[mBEEF] cubic CaH2 in No. 225: mean atomic volume = 14 Å^3/atom; vs observed: CaH2 (Pnma): volume = 12.23 Å³/atom (293 K, diffraction)
[PBEsol] rhombohedral LaTiN2 in No. 166: mean atomic volume = 13 Å^3/atom
[AM05] trigonal ZnSnSe in No. 156: mean atomic volume = 22 Å^3/atom
[HSEsol] trigonal AuCuCoSn in No. 156, 15 GPa: mean atomic volume = 15 Å^3/atom
[non-SCC DFTB (tight binding)] stishovite (SiO2) in No. 136, under uniaxial strain of -2% in the [100] direction: mean atomic volume = 7 Å^3/atom; vs observed: unstrained SiO2 (P42/mnm): volume = 7.75 Å³/atom (diffraction)
[LDA] SnSeS in P2/m: mean atomic volume = 23 Å^3/atom
[PBEsol] trigonal In2NP in No. 156, under biaxial strain of -1.5% in the (0001) plane: mean atomic volume = 20 Å^3/atom
[r2SCAN] hexagonal ScAlGe in No. 189: mean atomic volume = 18 Å^3/atom
[LAK] tetragonal Al3NAs2 in No. 119, 16 GPa: mean atomic volume = 16 Å^3/atom
[GFN1-xTB (tight binding)] rhombohedral Si2GeSn in No. 160, under biaxial strain of +1.6% in the (0001) plane: mean atomic volume = 25 Å^3/atom
[r2SCAN] trigonal Y2O2Se in No. 164, under biaxial strain of +2.4% in the (0001) plane: mean atomic volume = 18 Å^3/atom
[PBEsol] lithium niobate-type ZnGeO3: mean atomic volume = 10 Å^3/atom
[OFR2] hexagonal PtIn in No. 194: mean atomic volume = 20 Å^3/atom
[r²SCAN+SOC] IrPtAl2 in Cmmm: mean atomic volume = 14 Å^3/atom
[HSE06] tetragonal BaSr2Zn in No. 123: mean atomic volume = 46 Å^3/atom
[LAK] Ti3N4 in R-3m: mean atomic volume = 10 Å^3/atom
[r²SCAN+D3(BJ)] triclinic C4F12P2 in No. 2, 1 GPa: mean atomic volume = 12 Å^3/atom
[r2SCAN] hexagonal Mg3AgGa2Al3 in No. 189: mean atomic volume = 18 Å^3/atom
[r2SCAN] MgZn5Te6 in P3m1, +1.6% biaxial strain in the (10-10) plane: mean atomic volume = 30 Å^3/atom
[optPBE-vdW] trigonal H2AsPZrO6 in No. 143: mean atomic volume = 13 Å^3/atom
[PET-MAD-S 1.6 (machine-learned potential)] zinc blende ZnS in No. 216, under biaxial strain of -1% in the (110) plane: mean atomic volume = 19 Å^3/atom; vs observed: unstrained ZnS (F-43m): volume = 19.78 Å³/atom (diffraction)
[r2SCAN] Cs2PbSb2 in Ibam: mean atomic volume = 50 Å^3/atom
[PET-OMat-S (machine-learned potential)] tetragonal Ta4N3 in No. 139: mean atomic volume = 12 Å^3/atom
[r2SCAN] cubic Cs2NaInBr6 in No. 225: mean atomic volume = 35 Å^3/atom
[mBEEF] orthorhombic CsH2I in No. 59, under biaxial strain of +2.4% in the (001) plane: mean atomic volume = 34 Å^3/atom
[r2SCAN] tetragonal K3InI4 in No. 139: mean atomic volume = 44 Å^3/atom
[PET-OMAD-S (machine-learned potential)] rhombohedral SnZn4Se2Te3 in No. 160: mean atomic volume = 25 Å^3/atom
[PET-OMAD-S (machine-learned potential)] tetragonal V8Pd in No. 139, 4.5 GPa: mean atomic volume = 13 Å^3/atom
[PET-MAD-S 1.6 (machine-learned potential)] monoclinic CdZn2S3 in No. 9: mean atomic volume = 21 Å^3/atom
[SCAN+rVV10] rhombohedral LiGeNO in No. 160 (remark: doubtful: the cell isn't fully relaxed): mean atomic volume = 11 Å^3/atom
[PET-OMAD-S+D3(BJ) (machine-learned potential)] trigonal CsYHgBr6 in No. 149 (remark: doubtful: it relaxed to a cell whose proportions differ from the given one's by over 8%): mean atomic volume = 36 Å^3/atom
[LDA] Ca4YScSe6 in C2/m: mean atomic volume = 23 Å^3/atom